Compound; Symmetry; measured; Functional; Atomic volume [Å^3/atom]
tetragonal Sr2TiSnO6; P4/mmm, No. 123; -; GGA-PBE; 13.1
orthorhombic ordered In0.5Sc0.5N; Pmmn, No. 59; -; PET-MAD-S 1.6 (machine-learned potential); 11.9
hexagonal BaMgBO3F; P-6, No. 174; -; SevenNet-l3i5 (machine-learned potential); 14.0
trigonal ordered Ga0.5Al0.5As0.5P0.5; P3m1, No. 156; -; LDA; 21.0
rock-salt terbium monotelluride; -; volume = 28.51 Å³/atom (diffraction); MACE-MPA-0 (machine-learned potential); 29.5
tetragonal LaYAl2O6; P4/mmm, No. 123; -; MACE-MPA-0 (machine-learned potential); 10.7
tetragonal ordered Sc0.5Ga0.5N; P4/mmm, No. 123; -; GGA-PBE; 10.8
orthorhombic Cd2HgSTe2; Imm2, No. 44; -; r²SCAN; 31.9
cubic ordered GaSb0.75P0.25; P-43m, No. 215; -; LDA; 25.6
K4ICl3; Pm-3m; -; PBE+D3(BJ); 34.4
rhombohedral Zn2ScGa3O8; R-3m, No. 166; -; MACE-MPA-0+D3(BJ) (machine-learned potential); 11.0
InAlO3; P63/mmc; -; PET-MAD-S 1.6+D3(BJ) (machine-learned potential); 10.8
monoclinic InGaBAlP4; Pm, No. 6; -; GGA-PBEsol; 18.9
BiInS3; P21/m; -; GGA-PBEsol; 24.8
cubic ordered Zn0.75Cd0.25Se; P-43m, No. 215; -; r²SCAN; 24.2
triclinic In6Ga6AsP2Sb9; P1, No. 1; -; r²SCAN; 29.7
trigonal ordered MgS0.5Se0.5; P3m1, No. 156; -; SevenNet-l3i5 (machine-learned potential); 25.0
rhombohedral ZnGeHf2O6; R3, No. 146; -; LDA; 11.8
rock-salt KCl; Fm-3m; volume = 30.94 Å³/atom (diffraction); PBE+D3+SOC; 32.7
Ag2AlInO4; P-31m; -; MACE-MPA-0 (machine-learned potential); 13.3
YMn6Ge6; P6/mmm; -; TPSS; 13.9
orthorhombic NbTiO4; Cmmm, No. 65; -; GGA-PBEsol; 11.0
cubic BaTiO3; Pm-3m; volume = 13.14 Å³/atom (298 K, diffraction); LDA; 12.3
rhombohedral ZnSnBi2; R3m, No. 160; -; GGA-PBEsol; 33.8